## monoclinic NaTi₂VF₁₁ (No. 12)
r²SCAN results
largest atomic spin magnetic moment: 2.480 Bohr magnetons

## Ca2PCl (P3m1)
PBEsol results
ε(0): 9.6

## orthorhombic W₂IrPt (No. 25), +1% strain applied along the [010] axis
r²SCAN results
calculated bandgap: 0.00 eV

## orthorhombic AlB₇P₈ (No. 44), pressurized to 1.5 GPa
optB88-vdW results
electronic DOS in a window of about ±0.4 eV centered on the Fermi energy: 0.051 states/eV per atom

## monoclinic ZrV₃Si₈ (No. 8)
PBE results
electronic DOS in a window of about ±0.4 eV centered on the Fermi energy: 0.531 states/eV per atom

## trigonal ordered Cd₀.₅Hg₀.₅Te (No. 156), P3m1-ordered, unlike-pair fraction 38%
PBE results
average volume per atom: 36.6 A^3/atom

## SiSn (F-43m), +2% uniaxial strain along [111]
PBE results
calculated direct gap E_g,dir: 0.200 eV

## trigonal Sn₂TiS₅Se (No. 156)
HSE06 results
remark: doubtful: the step to a band edge, which was taken from another method's bands, may not hold here
calculated bandgap: 0.84 eV

## tetragonal NaLiFe₂As₂ (No. 99)
MACE-MPA-0 (machine-learned potential) results
softest optical mode frequency at q = 0 (negative if unstable): 93.92 cm^-1

## rhombohedral Au₄InBi (No. 146), -3% isotropic strain within the (0001) plane
PBEsol results
average volume per atom: 19.8 A^3/atom

## rhombohedral HfNi₃ (No. 166)
r2SCAN+rVV10 results
calculated bandgap: 0.00 eV

## cubic Cr (No. 229), pressurized to 6 GPa
PBEsol results
electronic DOS in a window of about ±0.2 eV centered on the Fermi energy: 0.676 states/eV per atom
mean Fermi speed: 5.499 10⁵ m/s
unscreened plasma energy averaged over polarisation directions: 7.455 eV
direction-averaged ρλ: 5.633 10⁻¹⁶ Ω m²

## AlBi2FeO6 (R3)
PBE results
largest atomic spin magnetic moment: 4.149 Bohr magnetons

## InGaSe2, sheet
HSE06@PBE results
calculated direct gap E_g,dir: 2.528 eV

## trigonal Li₂F (No. 164)
LDA results
electronic DOS in a window of about ±0.2 eV centered on the Fermi energy: 0.134 states/eV per atom

## hexagonal ordered Ta₀.₅Nb₀.₅C (No. 187), P6̄m2-ordered, unlike-pair fraction 62%
LDA results
remark: doubtful: it includes the strain energy of another functional's geometry
ΔE relative to the P6̄m2 ordered structure (25% unlike pairs): -0.267 meV per atom

## rhombohedral GeSe (No. 160), +2% (0001) biaxial strain, out-of-plane dimension fixed
rSCAN results
remark: doubtful: it relaxed to a cell whose proportions differ from the given one's by over 8%
calculated bandgap: 0.71 eV
experiment: unstrained GeSe (Pnma): band gap 1.0 eV (single crystal, optical absorption)

## orthorhombic Fe₂PtPd (No. 47)
SevenNet-0 (machine-learned potential) results
average volume per atom: 13.8 A^3/atom

## trigonal HfMoCN (No. 156)
rSCAN results
formation energy from the elements: -0.76 eV atom⁻¹

## triclinic LiNiIrO₄ (No. 1)
PBE+U results
average volume per atom: 10.9 A^3/atom

## WC-type NbN
LAK results
average volume per atom: 11.1 A^3/atom
experiment: volume 10.44 Å³/atom (diffraction)

## cubic CaTiO₃ (No. 221)
PBE results
remark: without LO-TO splitting
highest optical phonon frequency at Γ: 552 cm^-1

## monoclinic PbS₂O₅ (No. 14), +2% isotropic strain within the (001) plane
HSE06@PBE results
calculated direct gap E_g,dir: 5.003 eV

## rhombohedral NaIF₂ (No. 166)
PBEsol results
conduction-band effective mass: 0.73 m_e

## tetragonal BaCaSn₂O₆ (No. 123), same cell size and shape as BaPbSn₂O₆
r²SCAN results
conduction-band effective mass: 0.21 m_e

## tetragonal ordered Mg₀.₅Zn₀.₅O (No. 115)
WC results
hole eff. mass (directional harmonic avg.): 0.792 m_e

## monoclinic HfSn₃S₅Se₃ (No. 6)
r2SCANh results
remark: doubtful: the step to a band edge, which was taken from another method's bands, may not hold here
calculated bandgap: 0.54 eV

## rhombohedral BiFeO3 (R3c), +3% biaxial strain in the (0001) plane, other dimensions held
PBEsol results
average nearest-neighbour interatomic distance: 2.023 Å
shortest Bi nearest-neighbour distance: 2.281 Å
longest Bi bond length in the first coordination shell: 2.540 Å

## TaSSe, atomically thin sheet, same cell size and shape as MoSSe
optB88-vdW results
remark: doubtful
work function: 5.54 eV

## orthorhombic YSc₂B₂N₅ (No. 71)
SevenNet-0 (machine-learned potential) results
average volume per atom: 10.7 A^3/atom

## monoclinic HfCo₂NiSi₄ (No. 6)
r²SCAN results
remark: doubtful: it includes the strain energy of another functional's geometry
formation energy from the elements: -0.27 eV atom⁻¹

## cubic Sn (No. 221)
WC results
electronic DOS in a window of about ±0.4 eV centered on the Fermi energy: 0.566 states/eV per atom